[r2SCAN] Hg₂CdS₂Se (space group Cmc2₁, no. 36), at 4.5 GPa: V/N = 25.3 A^3/atom
[WC] cubic antiperovskite SnBa₃O, [001] axis strained uniaxially by -1.5%: V/N = 31.4 A^3/atom [lab value: unstrained SnBa3O (Pm-3m): volume = 32.34 Å³/atom (diffraction)]
[SevenNet-0 (machine-learned potential)] Ag₂CaSrAsP (space group P3̄m1, no. 164), under biaxial strain of -1.5% in the (0001) plane: V/N = 22.9 A^3/atom
[r2SCAN] MoNb₂O₈ (space group Cmm2, no. 35), under biaxial strain of +3% in the (001) plane: V/N = 14.7 A^3/atom
[LDA] zinc-blende SnGe: V/N = 27.2 A^3/atom
[MACE-MPA-0 (machine-learned potential)] CoTi₇ (space group Pm3̄, no. 200): V/N = 15.7 A^3/atom
[r2SCAN] tetragonal dimolybdenum boride (space group I4/mcm, no. 140), [001] axis strained uniaxially by +1%: V/N = 12.2 A^3/atom [lab value: unstrained Mo2B (I4/mcm): volume = 12.15 Å³/atom (diffraction)]
[r2SCAN] strontium metatantalate (space group C2/m, no. 12), under biaxial strain of +1% in the (100) plane: V/N = 15.0 A^3/atom [lab value: unstrained SrTa2O6 (Pnma): volume = 13.12 Å³/atom (diffraction)]
[r2SCAN+rVV10] RhIrFe₆Ti₈ (space group I4/mmm, no. 139) (remark: doubtful): V/N = 13.4 A^3/atom
[HSE06] Cs₃PSeS₂ (space group Cm, no. 8), ordered Cm structure with 67% unlike-atom pairs: V/N = 37.2 A^3/atom
[mBEEF] Zn₂Os₂LaC (space group P4/mmm, no. 123): V/N = 15.7 A^3/atom
[r2SCAN] SnGe₁₂Pb₃ (space group Pm, no. 6): V/N = 26.8 A^3/atom
[PET-OMat-S (machine-learned potential)] aluminum tetraoxycarbide (space group Cmc2₁, no. 36), under biaxial strain of +1% in the (001) plane: V/N = 12.8 A^3/atom [lab value: unstrained Al4CO4 (Cmc21): volume = 12.46 Å³/atom (diffraction)]
[PBEsol] orthorhombic-II hafnia: V/N = 9.8 A^3/atom [lab value: HfO2 (P21/c): volume = 11.53 Å³/atom (diffraction)]
[HSE12s] Al₃YO₆ (space group R3̄, no. 148): V/N = 10.3 A^3/atom
[MACE-MPA-0 (machine-learned potential)] LiRbO₆ (space group C2/m, no. 12) (remark: doubtful: it relaxed to a cell whose proportions differ from the given one's by over 8%): V/N = 16.0 A^3/atom